Computed values

Compound, Symmetry, Case, observed, Theory, Result
trigonal In2GaAsSb2, P3m1, "(11-20) face, 4.4 Å slab", -, GGA-PBE, theoretical band gap 1.21 eV
RuFe, -, "(110) slab, ~8 Å thick, outermost Ru replaced by Os", -, GGA-PBE, mean distance to the nearest neighbour 2.556 Å; height between the outermost atoms 6.769 Å; distance from a replaced site to the nearest atom of the rest of the film 2.520 Å
3R-MoTe2, R3m, "sheet, 3 layers", "MoTe2 (P63/mmc): optical gap 1.19 eV (film, 1 layer, 2 K, photoluminescence)", rVV10, theoretical band gap 0.81 eV
orthorhombic ZrSnO4, Pmma, -, -, GGA-PBEsol, volume 20.6 Å³ per atom
rhombohedral Al2NP, R3m, "(11-20) face, 6.9 Å slab", -, PBE+D3, electron affinity 3.91 eV
cubic ordered Zn0.75Cd0.25O, Pm-3m, -, -, GGA-PBEsol, volume 10.6 Å³ per atom
paraguanajuatite (dibismuth triselenide), -, "two-dimensional (2D) nanosheet, 1-layer slab", -, PBE+D3(BJ), cleavage energy 0.41 J/m²
orthorhombic RuAsP, Pmn21, "Re_Ru center, 1/8 substitution", -, GGA-PBE, lattice constant a 2.958 Å; lattice constant b 5.331 Å; lattice constant c 6.100 Å; mean distance from the doped site to its 6 nearest neighbours 2.449 Å; change in volume per atom 0.744 %
SrMgO2, Pnma, "(001) surface, 5.7 Å film", -, GGA-PBE, electron affinity 2.31 eV
trigonal Ga2AlP2As, P3m1, "(11-20) face, 7.9 Å slab", -, MACE-MPA-0 (machine-learned potential), surface energy 0.69 J/m²
rocksalt barium monotelluride, -, "(110) face, 9.8 Å slab", -, PET-MAD-S 1.6 (machine-learned potential), surface energy 0.57 J/m²
hexagonal MoPb2, P6222, "(0001) face, 7.6 Å slab", -, GGA-PBEsol, mean distance to the nearest neighbour 2.879 Å; distance between the film's outermost nuclei 5.446 Å; shortest distance between two atoms 2.719 Å